DFT results

Q: What does DFT (PBEsol) give for B2 HfRu [Pm-3m] (uniaxial [111] strain of +3%)?
A: The cell volume per atom is 17 Å^3/atom.
When unstrained HfRu (Pm-3m) is measured, the volume is 16.77 Å³/atom (diffraction).

Q: What does SOGGA give for Mn3PtPdNi7 [Pmmm] (at 3 GPa)?
A: The cell volume per atom is 11 Å^3/atom.

Task: estimate the DFT (PBEsol) result for VFeNi2 [P4/mmm] (remark: doubtful).
Answer: cell volume per atom 11 Å^3/atom

Task: estimate the MACE-MPA-0 (machine-learned potential) result for Co3V [P6_3/mmc] (under biaxial strain of -2% in the (10-10) plane).
Answer: cell volume per atom 11 Å^3/atom
In the lab, unstrained Co3V (P6/mmm) shows a volume of 11.21 Å³/atom (diffraction).

Q: What does HSE06+D3 give for PICl6 [P-421m] (at 2 GPa)?
A: The cell volume per atom is 28 Å^3/atom.

Task: estimate the rev-vdW-DF2 result for In2O4Sr [R-3m].
Answer: cell volume per atom 16 Å^3/atom
Measurements on In2O4Sr (Pnma) find a volume of 13.10 Å³/atom (diffraction).

Q: What does PET-OMat-S (machine-learned potential) give for OPtTe [P4/mmm]?
A: The cell volume per atom is 18 Å^3/atom.

Q: What does DFT (PBEsol) give for SrCaCo4N4 [I422]?
A: The cell volume per atom is 14 Å^3/atom.

Q: What does hybrid DFT (HSE06) give for ordered Rb0.5K0.5HI2 [I422] (uniaxial [100] strain of +3%)?
A: The cell volume per atom is 38 Å^3/atom.

Q: What does DFT (r2SCAN) give for Al3Au8Mg4Si [Pm-3m]?
A: The cell volume per atom is 17 Å^3/atom.

Task: estimate the SevenNet-l3i5 (machine-learned potential) result for Pd2Ag3 [R-3m].
Answer: cell volume per atom 17 Å^3/atom

Q: What does DFT (r2SCAN) give for ordered SrZn2Sn0.25Ge0.25Si1.5 [I-42m] (under 5 GPa)?
A: The cell volume per atom is 19 Å^3/atom.